First-principles data

Task: estimate the SCAN result for ZrRu3C (Pm-3m, No. 221) (under +4.5% shear between [001] and [110]).
Answer: density of electronic states g(E) within roughly 0.2 eV on either side of the Fermi level 0.270 states/eV per atom, strain energy Es 13.09 meV/atom and shear stress component 6.910 GPa

Q: What does DFT-PBE give for NaCl-type manganese(II) telluride (remark: not the ground state)?
A: The density of electronic states g(E) within roughly 0.2 eV on either side of the Fermi level is 0.614 states/eV per atom, the mean Fermi velocity ⟨vF⟩ is 5.362 10⁵ m/s, the degree of spin polarisation around EF is -16.08 %, the VRH shear modulus G is 29.37 GPa, the Hill Young's modulus EH is 72.37 GPa and the elastic stiffness c11 is 102.1 GPa.
Experiment gives MnTe (F-43m) a Young's modulus of 34 GPa (film, nanoindentation on the).

Q: What does DFT-r2SCAN give for InGa3N3Sb (P3m1, No. 156) (under biaxial strain of -2.4% in the (0001) plane)?
A: The density of electronic states g(E) within roughly 0.2 eV on either side of the Fermi level is 0.112 states/eV per atom.

Q: What does PW91 give for a nanosheet of Hf3Se5Te (biaxially strained in plane by -2.4%) (remark: doubtful)?
A: The density of electronic states g(E) within roughly 0.2 eV on either side of the Fermi level is 0.120 states/eV per atom.

Q: What does DFT (LDA) give for MnCoNi6 (C2/m, No. 12) (under biaxial strain of +1% in the (001) plane)?
A: The density of electronic states g(E) within roughly 0.2 eV on either side of the Fermi level is 1.510 states/eV per atom, the degree of spin polarisation around EF is -50.18 % and the maximum local spin moment is 2.994 μB.

Q: What does MS2 give for nickeline (NiAs) (P63/mmc) (at 15 GPa)?
A: The density of electronic states g(E) within roughly 0.2 eV on either side of the Fermi level is 0.378 states/eV per atom and the mean Fermi velocity ⟨vF⟩ is 6.908 10⁵ m/s.

Task: estimate the vdW-DF-C09 result for a nanosheet of LuLaTe6 (remark: doubtful).
Answer: density of electronic states g(E) within roughly 0.2 eV on either side of the Fermi level 0.271 states/eV per atom

Task: estimate the WC result for SbAs (R3m) (+4.5% shear strain between [11-20] and [0001]).
Answer: density of electronic states g(E) within roughly 0.2 eV on either side of the Fermi level 0.105 states/eV per atom

Task: estimate the DFT (LDA) result for B2 AlCo.
Answer: density of electronic states g(E) within roughly 0.2 eV on either side of the Fermi level 0.445 states/eV per atom

Task: estimate the LDA (VWN) result for fluorite-type platinum dialuminide (Fm-3m, No. 225).
Answer: density of electronic states g(E) within roughly 0.2 eV on either side of the Fermi level 0.392 states/eV per atom and mean Fermi velocity ⟨vF⟩ 9.961 10⁵ m/s

Task: estimate the PBE+rVV10L result for Ga4Se3Te3 (P2/m, No. 10).
Answer: density of electronic states g(E) within roughly 0.2 eV on either side of the Fermi level 0.357 states/eV per atom

Task: estimate the DFT-PBEsol result for InGaPSb (R3m) (+3% uniaxial strain along [11-20]).
Answer: density of electronic states g(E) within roughly 0.2 eV on either side of the Fermi level 0.144 states/eV per atom, strain energy Es 3.664 meV/atom and applied uniaxial stress (σ > 0 for tension) 1.567 GPa

Task: estimate the PBE+D3(BJ) result for VTeSe (P3m1, No. 156) (fixed NiTeSe cell).
Answer: density of electronic states g(E) within roughly 0.2 eV on either side of the Fermi level 0.850 states/eV per atom, mean Fermi velocity ⟨vF⟩ 2.361 10⁵ m/s, degree of spin polarisation around EF 70.83 % and maximum local spin moment 1.248 μB

Q: What does DFT-PBEsol give for Sc3CoB2C2 (Imm2) (+0.5% biaxial strain in the (010) plane)?
A: The density of electronic states g(E) within roughly 0.2 eV on either side of the Fermi level is 0.645 states/eV per atom, the strain energy Es is 0.404 meV/atom and the average in-plane stress (tensile positive) is 1.165 GPa.

Task: estimate the DFT (LDA) result for strontium diazenide (SrN2) (I4/mmm, No. 139).
Answer: density of electronic states g(E) within roughly 0.2 eV on either side of the Fermi level 0.484 states/eV per atom and mean Fermi velocity ⟨vF⟩ 5.414 10⁵ m/s

Task: estimate the WC result for WTi3 (R-3m, No. 166).
Answer: density of electronic states g(E) within roughly 0.2 eV on either side of the Fermi level 1.810 states/eV per atom and mean Fermi velocity ⟨vF⟩ 2.786 10⁵ m/s

Q: What does DFT-PBEsol give for TaW (Cmmm, No. 65)?
A: The density of electronic states g(E) within roughly 0.2 eV on either side of the Fermi level is 0.707 states/eV per atom and the mean Fermi velocity ⟨vF⟩ is 6.726 10⁵ m/s.

Q: What does PBEsol+D3+SOC give for zinc germanium nitride (ZnGeN2) (P-6m2, No. 187) (remark: doubtful)?
A: The density of electronic states g(E) within roughly 0.2 eV on either side of the Fermi level is 0.334 states/eV per atom.

Q: What does PBE+D3(BJ) give for VSnS4 (C2/m, No. 12) (uniaxially strained by +2.4% along [001])?
A: The density of electronic states g(E) within roughly 0.2 eV on either side of the Fermi level is 0.463 states/eV per atom, the degree of spin polarisation around EF is 50.24 %, the maximum local spin moment is 0.733 μB, the strain energy Es is 4.035 meV/atom and the applied uniaxial stress (σ > 0 for tension) is 2.844 GPa.

Task: estimate the WC result for TlGaBi2 (P4/mmm, No. 123) (under 3 GPa) (remark: doubtful).
Answer: density of electronic states g(E) within roughly 0.2 eV on either side of the Fermi level 0.434 states/eV per atom

Q: What does rSCAN give for HfSc3N4 (Pm-3m, No. 221)?
A: The density of electronic states g(E) within roughly 0.2 eV on either side of the Fermi level is 0.140 states/eV per atom.

Q: What does DFT-PBE give for ScNb3 (P2/m, No. 10) (uniaxially strained by -1% along [100])?
A: The density of electronic states g(E) within roughly 0.2 eV on either side of the Fermi level is 1.317 states/eV per atom and the applied uniaxial stress (σ > 0 for tension) is -0.749 GPa.

Task: estimate the MS2 result for Ti2AlC MAX phase (P6_3/mmc, No. 194).
Answer: density of electronic states g(E) within roughly 0.2 eV on either side of the Fermi level 0.355 states/eV per atom

Task: estimate the PW91 result for CuNi3 (I4/mmm) (at 6 GPa).
Answer: density of electronic states g(E) within roughly 0.2 eV on either side of the Fermi level 1.158 states/eV per atom, mean Fermi velocity ⟨vF⟩ 2.242 10⁵ m/s, degree of spin polarisation around EF -65.06 % and maximum local spin moment 0.537 μB

Q: What does DFT-PBEsol give for Pt6InAl (P4/mmm, No. 123) (under 1.5 GPa)?
A: The density of electronic states g(E) within roughly 0.2 eV on either side of the Fermi level is 0.708 states/eV per atom.

Q: What does r2SCAN+rVV10 give for Co2NiSi6 (P-3m1, No. 164) (under biaxial strain of -1% in the (0001) plane)?
A: The density of electronic states g(E) within roughly 0.2 eV on either side of the Fermi level is 0.202 states/eV per atom.

Q: What does DFT (LDA) give for Nb4SiCN2 (C2/m, No. 12) (under biaxial strain of +4.5% in the (001) plane)?
A: The density of electronic states g(E) within roughly 0.2 eV on either side of the Fermi level is 0.441 states/eV per atom, the strain energy Es is 57.10 meV/atom and the average in-plane stress (tensile positive) is 13.95 GPa.

Task: estimate the WC result for FeB-type hafnium monosilicide.
Answer: density of electronic states g(E) within roughly 0.2 eV on either side of the Fermi level 0.226 states/eV per atom

Q: What does DFT-r2SCAN give for AlTa (P3m1, No. 156) (fixed AlW cell)?
A: The density of electronic states g(E) within roughly 0.2 eV on either side of the Fermi level is 0.639 states/eV per atom.

Task: estimate the LDA (VWN) result for AgY2Ge2 (P4/mbm, No. 127).
Answer: density of electronic states g(E) within roughly 0.2 eV on either side of the Fermi level 0.512 states/eV per atom

Q: What does WC give for NbRu (P4/mmm) (+0.5% uniaxial strain along [110])?
A: The density of electronic states g(E) within roughly 0.2 eV on either side of the Fermi level is 1.159 states/eV per atom and the mean Fermi velocity ⟨vF⟩ is 4.658 10⁵ m/s.

Q: What does DFT-PBE give for SnGeC8 (R3m)?
A: The density of electronic states g(E) within roughly 0.2 eV on either side of the Fermi level is 0.132 states/eV per atom.